germanium(II) sulfide (R3m), (11$\bar{2}$0) face, thickness t = 3.8 Å by HSEsol -> electron affinity χ 3.7 eV [measured: GeS (Pnma): electron affinity = 4.11 eV (photoemission ionisation energy minus band gap)]
indium trifluoride (R$\bar{3}$c), (11$\bar{2}$0) face, thickness t = 5.4 Å by r2SCAN+D4 -> electron affinity χ 5.9 eV
lithium gallium disulfide (P$\bar{3}$m1), (10$\bar{1}$0) face, thickness t = 12.2 Å by PBE+D3(BJ) -> electron affinity χ 4.7 eV
Ga$_{3}$Te$_{2}$Se (C2/m), nanosheet, 2-layer stack by MS2 -> electron affinity χ 3.7 eV
phenacite-type trigermanium tetranitride, (0001) face, thickness t = 7.7 Å by HSE06@PBE -> electron affinity χ 4.7 eV
β-InGaO$_{3}$, (100) face, thickness t = 6.4 Å by r2SCANh -> electron affinity χ 4.2 eV
osmium diselenide, (001)-cut slab, t ≈ 9 Å, outermost Se atoms replaced with S by DFT (PBE) -> electron affinity χ 4.6 eV
cuprite (red copper oxide), (111) face, thickness t = 9.8 Å by PBEsol+D3(BJ) -> electron affinity χ 4.3 eV [measured: Cu2O (cuprite, Pn-3m): electron affinity = 3.2 eV]
ordered WSe$_{1.5}$S$_{0.5}$, As$_{S}$ center in a sheet, doped with 25% arsenic by HSEsol (remark: doubtful) -> electron affinity χ 5.1 eV
NbSnS$_{3}$Se (Cm), nanosheet, 1 ML by rVV10 -> electron affinity χ 5.6 eV
4H-stannic sulfide, nanosheet, 3-layer stack by PBE+D2 -> electron affinity χ 5.3 eV [measured: SnS2 (P-3m1): electron affinity = 4.16 eV (single crystal, 300 K, slight surface contamination, possible band bending, XPS and IPES)]
ordered Sb$_{2}$S$_{1.5}$Te$_{1.5}$ (Cm), nanosheet, 1 ML by vdW-DF-C09 (remark: doubtful) -> electron affinity χ 4.3 eV
ordered Ga$_{0.5}$Sc$_{0.5}$N (R3m), (11$\bar{2}$0) face, thickness t = 8.3 Å by DFT-LDA -> electron affinity χ 2.7 eV
In3Ga2As3Sb2 (R3m), (11-20) surface, 8.8 Å film by SCAN -> electron affinity χ 4.1 eV
carbon (Fd$\bar{3}$m), (110) face, film thickness: 3.8 Å, termination: H by r2SCAN meta-GGA -> electron affinity χ 0.7 eV
ordered NbAs$_{0.5}$P$_{0.5}$ (Pc), (010) face, thickness t = 14.3 Å by r2SCAN+D3(BJ)-ATM -> electron affinity χ 4.0 eV